Within rev-vdW-DF2, α-tin(II) oxide (P4/nmm) is found to have a bulk modulus of 39 GPa. Experimentally, it has a bulk modulus of 35 GPa (powder, energy-dispersive X-ray diffraction under pressure). B2 ScCd (Pm-3m) (under 1 GPa) was studied in CHGNet 0.3.0 (machine-learned potential), where its bulk modulus equals 50 GPa. Within DFT-PBE, ordered CuAl0.5Ga0.5Se2 (P-3m1) is found to have a bulk modulus of 55 GPa. diamond-cubic Ge (Fd-3m) was studied in SevenNet-l3i5 (machine-learned potential), where its bulk modulus equals 60 GPa. In experiments on it, the bulk modulus is 75 GPa (4-coordinated). Within PET-MAD-S 1.6 (machine-learned potential), ordered Ge1.5Si1.5N4 (R3) is found to have a bulk modulus of 244 GPa. Within DFT-r2SCAN, InB2AlN4 (P-4m2) is found to have a bulk modulus of 248 GPa. Within DFT-PBE, Fe3HgC (iron mercury carbide) (Pm-3m) is found to have a bulk modulus of 162 GPa. Hf4AlGa (P4/mcc) was studied in PET-MAD-S 1.6 (machine-learned potential), where its bulk modulus equals 94 GPa. Within MACE-MPA-0 (machine-learned potential), CoRu2Si6 (cobalt ruthenium silicide) (Immm) is found to have a bulk modulus of 176 GPa. AsSbSe2Te (R3m) was studied in DFT (LDA), where its bulk modulus equals 52 GPa. Within DFT-PBE, gold (Au) is found to have a bulk modulus of 140 GPa. As measured, it has a bulk modulus of 180 GPa (fcc). Sc3Ru2 (P63/m) was studied in DFT-PBE, where its bulk modulus equals 103 GPa. antiperovskite Sc3AlN (same cell size and shape as Sc3InN) was studied in DFT-PBEsol, where its bulk modulus equals 103 GPa. Within PET-OMat-S (machine-learned potential), L12 ScIr3 is found to have a bulk modulus of 219 GPa. tetragonal rutile vanadium(IV) oxide was studied in DFT-PBE, where its bulk modulus equals 226 GPa. In experiments on VO2 (monoclinic M1, P21/c), the bulk modulus is 194 GPa (single crystal, 300 K, single-crystal XRD equation of state). 6H-carborundum (P6_3mc) was studied in rev-vdW-DF2, where its bulk modulus equals 215 GPa. As measured, it has a bulk modulus of 226 GPa (6H polytype, single crystal, 300 K, single-crystal XRD in diamond anvil cell).